## B2Ba2MnO6 [C2/m], FM ordering
HSE results
CBM effective mass: 0.44 m₀

## CdFe2O4 [Imma]
PET-OMat-S (machine-learned potential) results
V/N: 12 A^3/atom

## Ge5In2Sn3Sr4Zn6 [Fmm2], under biaxial strain of +0.75% in the (001) plane
r2SCAN+rVV10 results
electronic DOS in a window of about ±0.4 eV centered on the Fermi energy: 0.181 states/eV per atom
total energy per atom referenced to zero strain: 1.032 meV atom⁻¹
mean in-plane stress (negative in compression): 0.914 GPa

## Co4Ge5Ta [P4/mmm]
GGA-PBEsol results
enthalpy of formation: -0.1 eV per atom

## BrCsI2Sn [Pmmm]
PET-MAD-S 1.6 (machine-learned potential) results
remark: without LO-TO splitting
highest Γ-point phonon frequency: 111 cm-1

## Ce2Ir3PdSi4 [P-4m2]
r²SCAN results
total magnetic moment per atom: 0.1 μ_B/atom

## AuNCO [Cmcm]
rVV10 results
enthalpy of formation: 0.3 eV per atom

## O8U3 [Cmmm], under biaxial strain of +1.5% in the (010) plane
MS1 results
total magnetic moment per atom: 0.2 μ_B/atom

## B6InN4Sb3 [Imm2]
r²SCAN results
electronic DOS in a window of about ±0.4 eV centered on the Fermi energy: 0.130 states/eV per atom

## CaYPTe [R3m]
HSE06+SOC results
calculated band gap Eg: 0.7 eV

## CrNi4Pd2Pt [P4/mmm]
r²SCAN results
remark: not the ground state; doubtful
orbital magnetic moment μL of the most magnetic species: 0.004 μ_B

## A15 Mo3Pt [Pm-3n], at 10 gigapascals
HSE results
V/N: 15 A^3/atom
experimental value: Mo3Pt (Pm-3n) at ambient pressure: volume = 15.50 Å³/atom (diffraction)

## Ru3Ni2Al5 [P2/m]
r²SCAN results
cell parameter a: 6.472 angstrom
cell parameter along the b axis: 3.020 angstrom
c-axis length: 6.500 angstrom
mass density: 7.260 g/cm³
mean nearest-neighbor separation: 2.508 angstrom
conventional-cell β: 90.44 °

## Cu2GeLuP [I4mm]
PET-OMat-S (machine-learned potential) results
V/N: 16 A^3/atom

## C4H6I2N2Zn [Cmcm], at 1 GPa
rVV10 results
lowest ω_opt(Γ) (< 0 if imaginary): -198.0 cm-1

## BaIrMgSr [R3m], under biaxial strain of -2.4% in the (0001) plane
GGA-PBEsol results
V/N: 35 A^3/atom

## C4H5N3O2 [P1]
PET-OMat-S+D3(BJ) (machine-learned potential) results
V/N: 9 A^3/atom
experimental value: volume = 9.69 Å³/atom (105 K, diffraction)

## Cu5MnSb [P4/mmm]
r²SCAN results
electronic DOS in a window of about ±0.2 eV centered on the Fermi energy: 0.381 states/eV per atom
spin polarisation in the vicinity of the Fermi level: -13.79 %
largest atomic spin magnetic moment: 4.009 μ_B
orbital magnetic moment μL of the most magnetic species: 0.008 μ_B

## AlAs7Ga2In5P [Pm], under biaxial strain of -1.5% in the (100) plane
HSE results
V/N: 25 A^3/atom

## AuPbScSe3 [P21/m]
PET-OMAD-S (machine-learned potential) results
remark: doubtful: it relaxed to a cell whose proportions differ from the given one's by over 8%; without LO-TO splitting
highest Γ-point phonon frequency: 245 cm-1

## CaLaMg6 [P-6m2]
GGA-PBEsol results
remark: without LO-TO splitting
highest Γ-point phonon frequency: 225 cm-1

## Ag3Au2 [P2/m]
SevenNet-l3i5 (machine-learned potential) results
remark: without LO-TO splitting
highest Γ-point phonon frequency: 149 cm-1

## Mn6S4SeTe [Cm], +1.5% uniaxial strain along [001]
HSE results
remark: not the ground state
total magnetic moment per atom: 2.5 μ_B/atom

## Ca4CsK2P4Rb [I4mm]
vdW-DF2 results
calculated band gap Eg: 1.4 eV